Task: estimate the PW91 result for Ba3O2Se (space group I4/mmm) (remark: doubtful).
Answer: m_h* (harmonic average over directions) 0.941 m0

Task: estimate the DFT-r2SCAN result for HfSnO4 (space group P-421m).
Answer: calculated E_gap 3.35 eV

Q: What does AM05 give for VCrB7C (space group Pm) (biaxially strained by +0.75% in the (001) plane)?
A: The DOS near E_F (about ±0.2 eV) is 0.121 states/eV per atom, the strain energy is 1.614 meV/atom and the mean in-plane stress (negative in compression) is 4.860 GPa.

Task: estimate the HSEsol result for ilmenite-type MgTiO3.
Answer: calculated direct gap E_g,dir 5.225 eV
In experiments on it, the band gap is 3.7 eV (geikielite).

Task: estimate the PBE0@PBE result for Ba3Sn2 (space group P43212) (remark: doubtful: the k-points may have missed a band edge, or a crossing of bands).
Answer: calculated E_gap 1.45 eV

Task: estimate the DFT-PBEsol result for Sn2Mo2N5F5 (space group Pm) (remark: doubtful).
Answer: longest Sn–neighbour distance in the first coordination sphere 2.344 Å

Q: What does DFT (LDA) give for Mg2Cd2ZnHgTe6 (space group C2)?
A: The m_e* is 0.08 m0.

Q: What does SCAN give for NiO (space group Fm-3m) (remark: not the ground state; doubtful)?
A: The highest spin magnetic moment among all atomic sites is 1.707 μ_B.
When it is measured, the ordered moment is 1.94 μB (for Ni, at 2 K, by neutron diffraction, on a powder).

Q: What does DFT-PBE give for an isolated sheet of SbInSe2Te (remark: doubtful)?
A: The electron affinity (EA) is 3.95 eV.

Q: What does DFT-PBEsol give for NbWC (space group P3m1) ([11-20] axis strained uniaxially by +1%)?
A: The volume per atom is 13.1 Å3/atom.

Q: What does PET-OMat-S (machine-learned potential) give for NiPd (space group P-3m1) ([1-100] axis strained uniaxially by -0.75%)?
A: The volume per atom is 13.2 Å3/atom.

Task: estimate the PET-MAD-S 1.6 (machine-learned potential) result for MgCdGa (space group I-4m2).
Answer: formation energy from the elements 0.15 eV per atom

Task: estimate the DFT-PBE result for rhodochrosite (MnCO3) (space group R-3c).
Answer: highest spin magnetic moment among all atomic sites 4.495 μ_B
Experiment gives it an ordered moment of 5 μB (calcite, for Mn).

Task: estimate the DFT-PBE result for Ba2LaNbO6 (space group Fm-3m) (keeping the Ba2YNbO6 lattice).
Answer: shear modulus (VRH average) 63.86 GPa, Young's modulus E in the Hill approximation 170.6 GPa, elastic stiffness constant C11 333.4 GPa, elastic stiffness constant C12 92.99 GPa and elastic stiffness constant C44 40.62 GPa

Task: estimate the HSE06@PBE result for Sr2HfZrO6 (space group I4/m) (-1% biaxial strain in the (001) plane).
Answer: calculated E_gap 5.71 eV

Task: estimate the DFT-PBE result for Zn3SSe2 (space group I-4m2) (remark: without LO-TO splitting).
Answer: highest-frequency Γ mode without LO–TO splitting 283 cm⁻¹

Q: What does SevenNet-0 (machine-learned potential) give for BaPbF2Br2 (space group R-3m)?
A: The volume per atom is 29.4 Å3/atom.

Q: What does DFT-PBEsol give for ordered Mg0.5Cd0.25Hg0.25Te (space group Cm) ((001) in-plane biaxial strain of +1.5%, no out-of-plane cell relaxation)?
A: The m_e* is 0.09 m0.

Q: What does optB88-vdW give for MgFBr (space group P63/mmc) ([1-100] axis strained uniaxially by -1.2%)?
A: The m_e* is 0.38 m0.

Task: estimate the PBE+U result for MnTeO3 (space group Pnma).
Answer: net spin moment 0.00 μB/atom

Task: estimate the vdW-DF-cx result for Th2AlH4 (space group I4/mcm) (remark: doubtful: it includes the strain energy of another functional's geometry).
Answer: formation energy from the elements -0.48 eV per atom

Q: What does DFT-r2SCAN give for Tl2CoGe2O6 (space group C2221)?
A: The net spin moment is 0.27 μB/atom.

Task: estimate the DFT-r2SCAN result for PbPdO2 (space group Imma) (remark: doubtful).
Answer: DOS near E_F (about ±0.2 eV) 0.025 states/eV per atom

Q: What does DFT-PBE give for δ-TiH2 (space group Fm-3m) (at 6 GPa)?
A: The a is 4.365 Å, the density ρ is 3.985 g/cm³, the mean nearest-neighbour (NN) spacing is 1.890 Å, the smallest first-neighbour distance of titanium is 1.890 Å, the longest Ti–neighbour distance in the first coordination sphere is 1.890 Å and the ΔV/V is -3.873 %.
Measurements on TiH2 (CaF2 type, Fm-3m) at ambient pressure find a = 4.454 Å. Measurements on TiH2 (fcc, Fm-3m) at ambient pressure find a density of 3.752 g/cm³.

Task: estimate the DFT-PBEsol result for ordered W0.6Mo0.4N (space group Cm) (biaxially strained by +1% in the (100) plane).
Answer: DOS near E_F (about ±0.2 eV) 0.509 states/eV per atom, strain energy 3.667 meV/atom and mean in-plane stress (negative in compression) 5.746 GPa

Q: What does DFT-PBEsol give for a sheet of Li4OI2 (+0.75% biaxial strain in its plane)?
A: The VBM depth below vacuum is 5.97 eV.

Q: What does DFT-PBE give for LiAgClBr (space group P4/mmm)?
A: The formation energy from the elements is -1.04 eV per atom.

Task: estimate the revTPSS result for RuCo2Pt2Si10 (space group I4mm) (under 12 GPa).
Answer: volume per atom 13.4 Å3/atom

Task: estimate the DFT-PBE result for Sr4ScNbSe8 (space group C2/m) (at 2 GPa).
Answer: longest Nb–neighbour distance in the first coordination sphere 2.576 Å and ΔV/V -4.091 %

Q: What does DFT-PBEsol give for Ti3GeO8 (space group Cmmm)?
A: The density ρ is 4.707 g/cm³, the mean nearest-neighbour (NN) spacing is 1.919 Å, the a is 6.431 Å, the unit cell dimension b is 6.441 Å, the cell length c is 5.863 Å and the average of the 6 shortest interatomic distances from the Ti site is 1.952 Å.

Q: What does WC give for ordered Ta0.5Nb0.5Sb (space group Pc) (remark: doubtful: it includes the strain energy of another functional's geometry)?
A: The formation energy from the elements is -0.04 eV per atom.

Q: What does DFT-r2SCAN give for GeCo (space group Pm-3m) (ferromagnetic (001) planes stacked antiferromagnetically)?
A: The net spin moment is 0.00 μB/atom.